Calculated properties

Q: What does r²SCAN give for wurtzite boron phosphide?
A: The lowest ω_opt(Γ) (< 0 if imaginary) is 224.0 1/cm.

Q: What does PBE+D3(BJ) give for SiGeN2F2 (#65) (remark: doubtful)?
A: The minimum first-shell distance around N is 1.798 Å.

Task: estimate the r²SCAN result for InSc3N4 (#221) (at 5 GPa).
Answer: lowest ω_opt(Γ) (< 0 if imaginary) 169.1 1/cm

Q: What does PET-OMAD-S+D3(BJ) (machine-learned potential) give for Sn2SSe3 (#6) (+2.4% uniaxial strain along [001])?
A: The mean atomic volume is 22.9 Å³ per atom.

Q: What does PBEsol give for Pb8SnSi (#8)?
A: The DOS near EF (about ±0.2 eV) is 0.240 states/eV per atom.

Task: estimate the PBE result for tetragonal LaC2 (I4/mmm) (at 4 GPa).
Answer: in-plane ρ0 × λ (⊥ c) 14.18 10⁻¹⁶ Ω m² and ρ × λ parallel to the c axis 9.614 10⁻¹⁶ Ω m²

Task: estimate the PBE+D3(BJ) result for InN (F-43m).
Answer: mean atomic volume 15.8 Å³ per atom
As measured, InN (P63mc) has a volume of 15.39 Å³/atom (diffraction).

Task: estimate the PET-OMAD-S (machine-learned potential) result for Hf2ZrMoN4 (P3m1).
Answer: K0 256 GPa

Q: What does GFN1-xTB (tight binding) give for AlGa3P4 (#25)?
A: The mean atomic volume is 22.2 Å³ per atom.

Task: estimate the PET-MAD-S 1.6 (machine-learned potential) result for TiHfSr2O6 (#123) (at 4 GPa).
Answer: mean atomic volume 12.6 Å³ per atom

Task: estimate the LDA result for TiTaHf2O8 (#25).
Answer: maximum local spin moment 0.438 Bohr magnetons

Q: What does MACE-MPA-0 (machine-learned potential) give for Cu3Ni (#187)?
A: The mean atomic volume is 11.7 Å³ per atom.

Q: What does PBE give for Zr2Fe3Mn3N2 (#115)?
A: The mass per unit volume is 7.922 g/cm^3, the nearest-neighbor distance averaged over all atoms is 2.080 Å, the lattice constant a is 3.847 Å, the c-axis length is 7.687 Å and the avg. NN distance at the Zr site (12 neighbors) is 2.720 Å.

Task: estimate the PBE result for AuLi3Cl4 (#139).
Answer: lattice constant a 5.185 Å, c-axis length 11.43 Å, mass per unit volume 3.886 g/cm^3 and nearest-neighbor distance averaged over all atoms 2.577 Å

Q: What does AM05 give for TiHf3Si4 (#65)?
A: The DOS near EF (about ±0.2 eV) is 0.273 states/eV per atom.

Task: estimate the PBE+D3(BJ) result for W4Se7Te (Cm) (+1.2% biaxial strain in the (100) plane).
Answer: maximum distance from Te to its first-shell neighbors 2.716 Å and (100) out-of-plane strain -0.478 %